Compound & Symmetry & System & Method & Remark & Result & measured \\
\hline
orthorhombic boron nitride & Fmm2, no. 42 & - & rev-vdW-DF2 & - & energy of formation -1.37 eV per atom & BN (hexagonal (graphite-like), P63/mmc): formation enthalpy -254 kJ/mol \\
rhombohedral AsIn₈P₇ & R3, no. 146 & -3.6% [0001] uniaxial strain & r2SCAN & - & energy relative to the unstrained cell 9.528 meV/atom; uniaxial stress, positive in tension -3.495 GPa & - \\
tetragonal Cd₂SSe & P4̄m2, no. 115 & +4.5% (001) biaxial strain & Stillinger-Weber (force field) & without LO-TO splitting & top optical phonon 359 cm⁻¹ & - \\
cubic Ca₃F₈Pb & Pm3̄m, no. 221 & - & PBE0@PBE & - & calculated smallest direct gap 7.849 eV & - \\
rhombohedral AlAs₂In₃P₂ & R3m, no. 160 & +1.5% uniaxial deformation along [11̄00], cell otherwise fixed & PBE & doubtful: the gap is so narrow that the bands may be inverted & hole mass (harmonic mean over directions) 0.063 m_e & - \\
Mn3Ni2Si & Fd-3m & +0.5% biaxial strain in the (001) plane & PBEsol & - & calculated band gap 0.00 eV & - \\
monoclinic C₅Ta₃W₂ & C2/m, no. 12 & in the unit cell of Ta₃Nb₂C₅ & rev-vdW-DF2 & - & calculated band gap 0.00 eV & - \\
monoclinic GaSb₃SeTe₅ & Pm, no. 6 & - & PET-OMat-S+D3(BJ) (machine-learned potential) & - & shear modulus (Hill average) 13.71 GPa; Young's modulus (Hill average) 36.17 GPa; Poisson's ratio (Hill average) 0.319; longitudinal speed of sound in a polycrystal 2.816 km/s; transverse speed of sound in a polycrystal 1.451 km/s; elastic Debye temperature 156.8 K & - \\
tetragonal Co₂RhTa & P4/mmm, no. 123 & - & PET-OMat-S (machine-learned potential) & - & volume 13.0 Å³ per atom & - \\
orthorhombic OSeV & Pmn2₁, no. 31 & - & PBEsol & - & lattice constant a 3.101 Å; lattice constant b 5.445 Å; lattice constant c 5.163 Å; density 5.558 g/cm³; mean distance to the nearest neighbour 2.059 Å & - \\
rhombohedral Al₈BC₅ & R3̄m, no. 166 & +1.6% uniaxial deformation along [0001], cell otherwise fixed & PBEsol & - & mean distance to the nearest neighbour 1.997 Å; shortest distance from C to its first shell of neighbours 1.942 Å; longest distance from C to its first shell of neighbours 2.225 Å & - \\
SrLa2SnO6 & P21/c & - & RPBE & - & calculated band gap 2.04 eV & - \\
cubic HfW & Pm3̄m, no. 221 & - & PBEsol & - & energy of formation 0.18 eV per atom & - \\
cubic caesium lead bromide & - & under +2.25% shear between [001] and [110] & PBE & - & mean distance to the nearest neighbour 3.248 Å; shortest distance from Cs to its first shell of neighbours 4.216 Å; longest distance from Cs to its first shell of neighbours 4.284 Å & - \\
PtFe & Pm-3m & - & PBEsol & not the ground state & density of states within about 0.2 eV of the Fermi level 1.394 states/eV per atom; mean Fermi velocity 3.166 10⁵ m/s; spin polarisation near the Fermi level -81.81 %; elastic constant C11 119.8 GPa; elastic constant C12 265.1 GPa; elastic constant C44 98.71 GPa & - \\
monoclinic Mo₃ReS₄Te₄ & Pm, no. 6 & (001) in-plane biaxial strain of +2.4%, no out-of-plane cell relaxation & LDA & - & density of states within about 0.4 eV of the Fermi level 0.403 states/eV per atom & - \\
tetragonal AlLaO₄Pb & I4mm, no. 107 & - & PBEsol & - & mean electron mass 0.53 electron masses & - \\
orthorhombic N₆TiV₂W₃ & Imm2, no. 44 & +3% uniaxial deformation along [001], cell otherwise fixed & PBE & - & density of states within about 0.4 eV of the Fermi level 0.386 states/eV per atom; energy relative to the unstrained cell 16.05 meV/atom; uniaxial stress, positive in tension 17.44 GPa & - \\
orthorhombic Si₈TaW₃ & Pmmm, no. 47 & +3% (001) biaxial strain & PBE & - & longest distance from W to its first shell of neighbours 2.696 Å; strain normal to the (001) plane -1.013 % & - \\
tetragonal Ag₅Br₄F & I4/mmm, no. 139 & external pressure of 6 GPa & GFN1-xTB (tight binding) & - & volume 22.4 Å³ per atom & - \\
YAl4BN6 & P3m1 & at 6 GPa & revPBE & - & hole mass (harmonic mean over directions) 1.039 m_e & - \\
zincblende SiSn & - & -3% (111) biaxial strain & GW (G0W0 from PBE) & - & calculated band gap 0.63 eV & - \\
NiFe & P-6m2 & - & EAM (force field) & - & volume 10.6 Å³ per atom & NiFe (P4/mmm): volume 11.49 Å³/atom (diffraction) \\
rhombohedral SSeZn₂ & R3m, no. 160 & - & PBEsol & - & bulk modulus 71 GPa & - \\
cubic LiPd₇ & Fm3̄m, no. 225 & - & PET-OMAD-S (machine-learned potential) & - & volume 14.2 Å³ per atom & - \\
rhombohedral GaO₄ScZn & R3m, no. 160 & in the unit cell of InGaZnO₄ & HSE06 & - & calculated smallest direct gap 4.002 eV & - \\
KMgLuH6 & P3m1 & - & PBEsol & - & lowest optical phonon at the zone centre (negative if imaginary) -783.3 cm⁻¹ & - \\
cubic CoNi₃Si₈ & Pm3̄m, no. 221 & - & PBEsol & - & lattice constant a 5.356 Å; density 4.969 g/cm³; mean distance to the nearest neighbour 2.308 Å; shortest distance from Co to its first shell of neighbours 2.302 Å; longest distance from Co to its first shell of neighbours 2.302 Å & - \\
TaNbMo2C2 & P3m1 & P3m1 order with 20% unlike pairs & LDA & - & density of states within about 0.4 eV of the Fermi level 0.407 states/eV per atom; energy relative to the P3m1 order with 40% unlike pairs 19.06 meV/atom & - \\
TaV4WC6 & P-6 & -0.8% biaxial strain in the (0001) plane & PBE & - & density of states within about 0.4 eV of the Fermi level 0.845 states/eV per atom & - \\
cubic Si₇Sn & P4̄3m, no. 215 & -0.5% (001) biaxial strain & HSE06 & - & calculated band gap 0.74 eV & - \\
α-tungsten monoboride & - & -1% (001) biaxial strain & MACE-MPA-0 (machine-learned potential) & - & volume 10.4 Å³ per atom & unstrained WB (I41/amd): volume 10.27 Å³/atom (diffraction) \\